First-principles data

rev-vdW-DF2 run on ordered Si₀.₅Ge₀.₅C in P6̄m2, -1.5% (101̄0) biaxial strain finished: c-axis length = 6.829 Å, density ρ = 3.525 g/cc, ⟨d_NN⟩ = 1.817 Å, shortest C nearest-neighbour distance = 1.816 Å, largest C–ligand distance in the first coordination shell = 1.828 Å, out-of-plane strain normal to (101̄0) = 0.519 %
r²SCAN run on gallium telluride (Ga₇Te₁₀) in R32, +1.2% [11̄00] uniaxial strain finished: c-axis length = 18.00 Å, density ρ = 5.254 g/cc, ⟨d_NN⟩ = 2.607 Å, shortest Te nearest-neighbour distance = 2.561 Å, largest Te–ligand distance in the first coordination shell = 2.694 Å, average strain perpendicular to the loading direction = -0.220 %; vs expt.: unstrained Ga7Te10 (R32): a = 14.323, c = 17.855 Å (diffraction)
PBE run on NaLiTaNbO6 in R3, +3% biaxial strain in the (11-20) plane finished: c-axis length = 14.37 Å, density ρ = 5.394 g/cc, ⟨d_NN⟩ = 1.963 Å, shortest Li nearest-neighbour distance = 2.077 Å, largest Li–ligand distance in the first coordination shell = 2.684 Å, out-of-plane strain normal to (112̄0) = -1.238 %
r²SCAN run on NaBiZr2O6 in R3, -1% biaxial strain in the (10-10) plane finished: c-axis length = 14.27 Å, density ρ = 6.285 g/cc, ⟨d_NN⟩ = 2.110 Å, shortest Zr nearest-neighbour distance = 2.021 Å, largest Zr–ligand distance in the first coordination shell = 2.207 Å, out-of-plane strain normal to (101̄0) = 0.712 %
PBEsol run on CaYPS in P4/mmm, -1.6% biaxial strain in the (100) plane finished: c-axis length = 5.552 Å, density ρ = 3.678 g/cc, ⟨d_NN⟩ = 2.776 Å, shortest Y nearest-neighbour distance = 2.776 Å, largest Y–ligand distance in the first coordination shell = 2.795 Å, out-of-plane strain normal to (100) = 1.035 %
PBE run on lanthanum iron silicide (LaFe₃Si₂) in P6/mmm, spin polarization neglected (remark: doubtful) finished: c-axis length = 3.550 Å
PBEsol run on LuMnHg2 in P4/mmm, -2% biaxial strain in the (100) plane finished: c-axis length = 6.677 Å, density ρ = 13.21 g/cc, ⟨d_NN⟩ = 2.910 Å, shortest Mn nearest-neighbour distance = 2.861 Å, largest Mn–ligand distance in the first coordination shell = 2.861 Å, out-of-plane strain normal to (100) = 2.930 %
PBEsol run on ferroelectric LiNbO3 in R3c, -3% uniaxial strain along [11-20] finished: c-axis length = 13.93 Å, density ρ = 4.740 g/cc, ⟨d_NN⟩ = 1.900 Å, shortest Nb nearest-neighbour distance = 1.862 Å, largest Nb–ligand distance in the first coordination shell = 2.170 Å, average strain perpendicular to the loading direction = 0.750 %; vs expt.: unstrained LiNbO3 (R3c): a = 5.148, c = 13.863 Å (297 K), density = 4700 kg/m³ (single crystal, trigonal 3m)
r²SCAN run on WMoO6 in P4mm, +2% biaxial strain in the (001) plane (remark: doubtful) finished: c-axis length = 3.942 Å, ⟨d_NN⟩ = 1.831 Å, shortest Mo nearest-neighbour distance = 1.713 Å, out-of-plane strain normal to (001) = -1.755 %
PBE run on Zr6CN5 in P-3m1 (remark: doubtful) finished: c-axis length = 15.98 Å
PBEsol run on scandium niobium carbide (ScNbC₂) in R3̄m, -2% (112̄0) biaxial strain finished: c-axis length = 15.47 Å, density ρ = 6.025 g/cc, ⟨d_NN⟩ = 2.194 Å, shortest Sc nearest-neighbour distance = 2.247 Å, largest Sc–ligand distance in the first coordination shell = 2.284 Å, out-of-plane strain normal to (112̄0) = 1.127 %
PBE run on CdHgS2 in R3m, +1% uniaxial strain along [11-20] finished: c-axis length = 20.56 Å, density ρ = 5.903 g/cc, ⟨d_NN⟩ = 2.577 Å, shortest Cd nearest-neighbour distance = 2.571 Å, largest Cd–ligand distance in the first coordination shell = 2.575 Å, average strain perpendicular to the loading direction = -0.353 %